Calculated properties

Task: estimate the hybrid DFT (HSE06) result for Y4Hf3ZrBi4 (C2/m).
Answer: volume 26.2 Å³/atom

Task: estimate the r²SCAN+D3(BJ) result for scandium tantalate (ScTaO4) (#109).
Answer: volume 11.8 Å³/atom

Q: What does DFT-PBEsol give for Ga1 In2 P3 (#156) (under biaxial strain of -0.75% in the (0001) plane)?
A: The volume is 23.4 Å³/atom.

Task: estimate the rVV10 result for Bi2 Pb3 S6 (#166).
Answer: volume 27.1 Å³/atom
In experiments on Bi2 Pb3 S6 (Cmcm), the volume is 25.89 Å³/atom (diffraction).

Q: What does DFT-PBEsol give for Rh3 Ti1 (#221)?
A: The volume is 13.7 Å³/atom.
In the lab, it shows a volume of 13.96 Å³/atom (diffraction).

Q: What does r²SCAN+rVV10+SOC give for Pt1 S3 Te1 Zr1 (#156) (under biaxial strain of +1% in the (0001) plane)?
A: The volume is 23.2 Å³/atom.

Q: What does DFT (r2SCAN) give for MgCuF4 (P21/c)?
A: The volume is 11.1 Å³/atom.

Task: estimate the hybrid DFT (HSE06) result for C1 Co3 In1 (#221) (remark: doubtful: a missing or small moment may come from starting with too little spin, or none).
Answer: volume 10.7 Å³/atom